{"compound": "Ge2LaPdPt", "space_group": "I-4m2", "method": "MACE-MPA-0 (machine-learned potential)", "average volume per atom [A^3/atom]": 19.7}
{"compound": "In2Mg2S3Te2", "space_group": "P-3m1", "method": "BEEF-vdW", "average volume per atom [A^3/atom]": 28.0}
{"compound": "3R-S2Ta", "system": "[1-100] axis strained uniaxially by +1%", "method": "rev-vdW-DF2", "average volume per atom [A^3/atom]": 19.4, "experiment": "unstrained S2Ta (Fmm2): volume 35.06 Å³/atom (diffraction)"}
{"compound": "O6SbSr2Ta", "space_group": "C2/m", "system": "at a pressure of 6 GPa", "method": "r2SCAN", "average volume per atom [A^3/atom]": 13.8}
{"compound": "Sc4ZrN5", "space_group": "I4/m", "system": "+0.5% biaxial strain in the (100) plane", "method": "PBEsol", "average volume per atom [A^3/atom]": 11.3}
{"compound": "ZnSnO3", "space_group": "R32", "method": "SevenNet-l3i5 (machine-learned potential)", "average volume per atom [A^3/atom]": 11.9}
{"compound": "Ge3LaPd2RhY2", "space_group": "Amm2", "method": "MACE-MPA-0 (machine-learned potential)", "average volume per atom [A^3/atom]": 20.5}
{"compound": "Cu2GeO3", "space_group": "Imm2", "method": "r2SCAN", "average volume per atom [A^3/atom]": 11.8}